DFT results

We ran r2SCAN meta-GGA on CaF6Sr2 in P-3m1, No. 164 and found that its crystallographic density D_x is 3.98 g/cc, its E_compound − E_competing phases is 11 meV/atom and its cohesive energy of the solid is 5.45 eV per atom.

When Ag2O4V in P-1, No. 2 is calculated with r2SCAN+U, the magnetization M is 0.0 μB/atom.

We ran r2SCAN meta-GGA on Al3Ga2Li5O10 in P-1, No. 2 and found that its crystallographic density D_x is 4.14 g/cc and its cohesive energy of the solid is 5.28 eV per atom.

When CuHgSCl in Pmma is calculated with DD-r2SCANH with spin-orbit coupling, the calculated VBM–CBM gap is 2.5 eV. When CuHgSCl (orthorhombic) is measured, the band gap is 1.52 eV (298 K).

When CrCsI5K in P42mc, No. 105 is calculated with r2SCAN meta-GGA, the crystallographic density D_x is 3.85 g/cc, the E_compound − E_competing phases is 78 meV/atom and the cohesive energy of the solid is 2.55 eV per atom.

When chalcopyrite AgGaS2 is calculated with r2SCAN meta-GGA, the cell volume per atom is 22 Å3/atom. Measurements on AgGaS2 (I-42d) find a volume of 21.30 Å³/atom (diffraction).

When B2MoTi in Pmc21, No. 26 is calculated with r2SCAN meta-GGA, the bulk elastic modulus is 275 GPa.

We ran r2SCAN meta-GGA on MnN2V in P4/mmm, No. 123 and found that its crystallographic density D_x is 6.10 g/cc, its cohesive energy of the solid is 5.28 eV per atom and its density of states at the Fermi level is 0.457 per eV per atom.

We ran DFT (PBE) on INZn2 in Pnma, No. 62 and found that its formation enthalpy is -0.2 eV per atom.

We ran r2SCAN+U+rVV10 on Ca2Cl6Mo in Pmma, No. 51 and found that its crystallographic density D_x is 2.79 g/cc.

We ran r2SCAN meta-GGA on KPt6PbB2 in P6/mmm and found that its crystallographic density D_x is 15.18 g/cc, its E_compound − E_competing phases is 24 meV/atom, its cohesive energy of the solid is 5.32 eV per atom and its density of states at the Fermi level is 0.22 per eV per atom.

We ran DFT (PBE) on Co4MnSi2Ti in P4/mmm, No. 123 and found that its crystallographic density D_x is 7.11 g/cc, its E_compound − E_competing phases is 7 meV/atom, its cohesive energy of the solid is 5.34 eV per atom and its density of states at the Fermi level is 0.28 per eV per atom.

We ran PBE0 on CFKO2 in Pna21, No. 33 and found that its calculated minimum direct band gap is 7.92 eV, its crystallographic density D_x is 2.05 g/cc and its E_compound − E_competing phases is 21 meV/atom.

When SV in Cmcm, No. 63 is calculated with r2SCAN meta-GGA, the cell volume per atom is 16 Å3/atom. Experimentally, SV (P63/mmc) has a volume of 14.21 Å³/atom (diffraction).

We ran r2SCAN+rVV10 on Li3Sb in Fm-3m, No. 225 and found that its formation enthalpy is -0.7 eV per atom.

We ran HSE06 hybrid DFT on Br7Ca2Rb3 in I4/mmm, No. 139 and found that its calculated VBM–CBM gap is 5.3 eV.